Simulation summary

EAM (force field) run on CoPt in Pmma (remark: not the ground state) finished: bulk modulus = 225 GPa
PBEsol+SOC run on BaAgCuZn in R3m finished: calculated band gap = 0.00 eV
HSE06 run on Zn₄SSeTe₂ in Cm, -1.5% [010] uniaxial strain finished: calculated smallest direct gap = 1.279 eV, energy relative to the unstrained cell = 1.318 meV/atom, uniaxial stress, positive in tension = -1.129 GPa
HSE06+D3 run on OsO4 in I-42m, at 2 GPa finished: lattice constant a = 4.368 Å, lattice constant c = 7.937 Å, density = 5.576 g/cm³, mean distance to the nearest neighbour = 1.700 Å, shortest distance from O to its first shell of neighbours = 1.700 Å, longest distance from O to its first shell of neighbours = 1.700 Å [observed: OsO4 (monoclinic, C2/c) at ambient pressure: density 4.906 g/cm³ (295 K)]
HSE06 run on magnesium metagermanate ilmenite finished: calculated band gap = 6.00 eV [observed: MgGeO3 (Pbca): optical gap 5.68 eV (polycrystal, 295 K, diffuse reflectance)]
LDA run on In₃Al₂Ga₂SbAs₆ in Cm finished: calculated band gap = 0.00 eV
PBEsol+DMFT run on C14 Be₂V finished: largest lasting moment of a d shell in the paramagnet = 0.508 μB, largest instantaneous moment of a d shell = 1.987 μB, mass enhancement of the quasiparticles = 1.494
revM06 run on Pb4S3Te in Cmmm finished: volume = 29.2 Å³ per atom
HSE06 run on InAlB₂N₄ in Pm finished: calculated band gap = 3.50 eV
r2SCAN+SOC run on Au₂InPd₂Sb in P-4m2 finished: calculated band gap = 0.00 eV
r2SCAN run on B2Al4AsSb5 in P3m1, +2.25% shear strain between [0001] and [1-100] finished: mean distance to the nearest neighbour = 2.435 Å, shortest distance from As to its first shell of neighbours = 2.457 Å, longest distance from As to its first shell of neighbours = 2.496 Å
B1WC run on caesium silver indium chloride double perovskite finished: calculated smallest direct gap = 2.224 eV
LAK run on WNb2CN2 in Amm2 (remark: doubtful: it includes the strain energy of another functional's geometry) finished: formation energy = -0.80 eV per atom
LDA run on tetragonal lead(II) titanate (remark: doubtful: it relaxed to a cell whose proportions differ from the given one's by over 8%) finished: calculated band gap = 1.52 eV
HSE06 run on aluminium antimonide in P4₂/mnm finished: calculated smallest direct gap = 1.573 eV [observed: AlSb (phase not stated): smallest direct gap 2.3 eV (298 K, at zone centre)]
r2SCAN run on CaHfN₂ in P4/nmm finished: hole mass (harmonic mean over directions) = 0.636 m_e
PBEsol run on Ti₆Ga₂C in P4/mmm (remark: without LO-TO splitting) finished: highest zone-center phonon frequency = 724 cm⁻¹
r2SCAN run on In2AlAs2Sb in I-4m2, at 4.5 GPa finished: calculated smallest direct gap = 0.810 eV
PBE0 run on chalcopyrite cadmium germanium diphosphide in I-42d, +0.5% biaxial strain parallel to (001) finished: calculated smallest direct gap = 2.293 eV, energy relative to the unstrained cell = 0.360 meV/atom, mean in-plane stress, positive in tension = 0.512 GPa [observed: unstrained CdGeP2 (I-42d): band gap 1.8 eV (0 K)]
WC run on K3AgCl4 in Cmmm finished: calculated smallest direct gap = 2.967 eV
PBEsol run on NaMoCl₆ in R-3 finished: elastic constant C13 = 8.77 GPa, elastic constant C33 = 22.96 GPa, elastic constant C44 = 7.73 GPa, largest spin moment on one atom = 0.730 μB, Poisson's ratio (Hill average) = 0.301, longitudinal speed of sound in a polycrystal = 2.736 km/s
HSEsol run on Zr₆ScGa₂N₃ in C2/m finished: density of states within about 0.4 eV of the Fermi level = 0.582 states/eV per atom
rVV10+U run on cubic perovskite calcium ferrate(IV) finished: lowest optical phonon at the zone centre (negative if imaginary) = 68.78 cm⁻¹
SevenNet-0 (machine-learned potential) run on BaCa₃S₄ in P4/mmm, P = 2 GPa finished: volume = 25.4 Å³ per atom